Simulation summary

r²SCAN gives BeSe (space group P4$_{2}$/mnm, tetragonal) a density of 4.058 g/cm³, a mean distance to the nearest neighbour of 2.213 Å, a lattice constant a of 6.268 Å, a lattice constant c of 3.666 Å and a mean distance from the Se site to its 4 nearest neighbours of 2.237 Å. In experiments on BeSe (sphalerite, F-43m), the density is 4.315 g/cm³.
HISS gives Ba$_{2}$PbV$_{6}$O$_{18}$ (space group C222, orthorhombic) a calculated band gap of 5.3 eV.
SG4 predicts that Ba$_{3}$Pt$_{3}$AlZn$_{2}$In$_{3}$ (space group Cm, monoclinic) has a formation energy of -0.5 eV per atom.
r2SCAN-L predicts that MoSi (space group P4/nmm) (remark: doubtful) has a mean Fermi velocity of 4.090 10⁵ m/s.
r²SCAN gives FeCuN (space group P4/nmm, tetragonal) a magnetic moment of 1.2 μB per atom.
LDA gives Rh$_{2}$PdGa (space group I4/mmm, tetragonal) a volume of 14 Å³ per atom.
optB88-vdW gives Ga2B2N2SbAs (space group Cm) (remark: doubtful: it includes the strain energy of another functional's geometry) a formation energy of -0.1 eV per atom.
r²SCAN predicts that NaSbSSe (space group R3m, rhombohedral) has a formation energy of -0.7 eV per atom.
DD-r2SCANH predicts that LaHfSbO$_{6}$ (space group P312, trigonal) has a calculated band gap of 6.4 eV.
r2SCAN+D3(BJ)-ATM predicts that NbPO5 (space group P4/nmm) has a volume of 12 Å³ per atom. Measurements on NbPO5 (P4/n) find a volume of 11.97 Å³/atom (298 K, diffraction).
HSE06 predicts that Sc$_{2}$RuCo (space group P4/mmm, tetragonal) has a formation energy of -0.5 eV per atom.
LDA predicts that TiHfAu (space group P4/nmm, tetragonal) has a density of states within about 0.2 eV of the Fermi level of 1.020 states/eV per atom.
r²SCAN predicts that NbGaF6 (space group P312) (remark: doubtful: it relaxed to a cell whose proportions differ from the given one's by over 8%) has a formation energy of -2.9 eV per atom.
PET-OMat-S (machine-learned potential) gives BaCdAu2Ga (space group I-4m2) a shear modulus (Hill average) of 11.74 GPa, a Young's modulus (Hill average) of 32.73 GPa, an elastic constant C11 of 64.06 GPa, an elastic constant C12 of 46.55 GPa, an elastic constant C13 of 43.66 GPa and an elastic constant C33 of 67.34 GPa.
r²SCAN gives Ir$_{2}$RhPt (space group Pmm2, orthorhombic) a volume of 14 Å³ per atom.
PBEsol predicts that MgPb$_{4}$Se$_{4}$S (space group Immm, orthorhombic) has a volume of 26 Å³ per atom.